Task: estimate the HSE06@PBE result for cubic SnS2O6 (Pa-3, #205).
Answer: computed band gap 3.86 eV

Task: estimate the HSE06@PBE result for orthorhombic disilicon dinitride oxide (Cmc21, #36) ((001) in-plane biaxial strain of -1.5%).
Answer: computed band gap 6.75 eV

Task: estimate the DFT-PBE result for Ag11CuSn4 (Fmm2) (+3% biaxial strain in the (010) plane, other dimensions held).
Answer: computed band gap 0.00 eV

Q: What does GW (G0W0@PBEsol) give for WMoSe4 (P-6m2) (+1.5% biaxial strain in the (0001) plane)?
A: The computed band gap is 1.13 eV.
In the lab, Mo0.5W0.5Se2 (monolayer, P63/mmc) shows an optical gap of 1.57 eV (monolayer, 300 K, photoluminescence).

Task: estimate the GW (G0W0@PBE) result for hexagonal lanthanum(III) oxide.
Answer: computed band gap 5.39 eV
Experimentally, it has a band gap of 5.4 eV (single crystal, optical absorption edge).

Q: What does DFT-PBEsol give for cubic aluminum antimonide (F-43m, #216) (cell parameters taken from GaSb)?
A: The computed band gap is 1.18 eV.
In experiments on unstrained AlSb (F-43m), the band gap is 1.6 eV.

Q: What does GW (G0W0@LDA) give for orthorhombic yttrium niobate (Cmmm, #65)?
A: The computed band gap is 3.75 eV.
Experimentally, YNbO4 (C2/c) has an optical gap of 4.4 eV (luminescence excitation spectrum).

Q: What does rev-vdW-DF2 give for Sr2AlBiO6 (Fm-3m) (at 6 GPa)?
A: The computed band gap is 0.81 eV.

Task: estimate the HSE06@PBE result for monoclinic ordered SnS1.25Se0.75 (Cm, #8).
Answer: computed band gap 1.23 eV
Measurements on SnS1.25Se0.75 (alloy, P-3m1) find an optical gap of 1.71 eV (300 K, piezoreflectance).

Q: What does DFT-PBEsol give for orthorhombic In3Cu3Sn2 (Pmm2, #25) (cell parameters taken from Ag3Cu3Sn2)?
A: The computed band gap is 0.00 eV.

Task: estimate the DFT-PBEsol result for monoclinic ordered Cd0.5Zn0.5MnTe2 (Pm, #6).
Answer: computed band gap 0.19 eV

Task: estimate the DFT-PBEsol result for tetragonal BaHfZn2 (P4/mmm, #123) (uniaxial strain ε = -2% along [110]).
Answer: computed band gap 0.00 eV

Task: estimate the DFT-PBE result for rhombohedral ordered Hf0.5Zr0.5Se2 (R-3m, #166) ((0001) in-plane biaxial strain of +3%).
Answer: computed band gap 0.00 eV

Q: What does revPBE give for orthorhombic HfVSi4 (Amm2, #38) ([100], [010] shear strain component = +6.75%)?
A: The computed band gap is 0.00 eV.

Q: What does DFT-PBE give for tetragonal CoPtNi2Al4 (I4/mmm, #139) ((001) in-plane biaxial strain of -1%)?
A: The computed band gap is 0.00 eV.

Task: estimate the r2SCAN+rVV10 result for trigonal Ge2BiGaTe5 (P3m1, #156) (uniaxial strain ε = +1% along [1-100]).
Answer: computed band gap 0.00 eV

Task: estimate the DFT-PBE result for rhombohedral VNbSiN (R3m, #160).
Answer: computed band gap 0.00 eV

Task: estimate the HSE06@PBE result for orthorhombic tridymite (silicon dioxide) (C2221, #20).
Answer: computed band gap 7.34 eV
When SiO2 (quartz, P3121) is measured, the band gap is 9.0 eV (approximate).

Task: estimate the WC result for tetragonal ordered KCuSe0.5Te0.5 (P4mm, #99).
Answer: computed band gap 0.41 eV

Task: estimate the DFT-PBE result for rhombohedral Ta2NbW2C5 (R-3m, #166) (P = 10 GPa).
Answer: computed band gap 0.00 eV

Task: estimate the DFT (LDA) result for InGaAl2N4 (I-4) (+1.2% uniaxial strain along [100]).
Answer: computed band gap 2.22 eV

Q: What does HSE06@PBE give for Rb3Sb (P63/mmc) (on the lattice of K3Sb)?
A: The computed band gap is 0.80 eV.
In the lab, Rb3Sb (cubic, Li3Bi type, Fm-3m) shows a band gap of 1.0 eV (p-type).

Task: estimate the DFT-HSE06 result for monoclinic ScYAl2N4 (Pm, #6).
Answer: computed band gap 3.51 eV

Task: estimate the DFT (LDA) result for B2 NiMn (Pm-3m) (+2% biaxial strain in the (001) plane).
Answer: computed band gap 0.00 eV
Experiment gives unstrained NiMn (L1_0, P4/mmm) a band gap of 0 eV (a metal, no gap).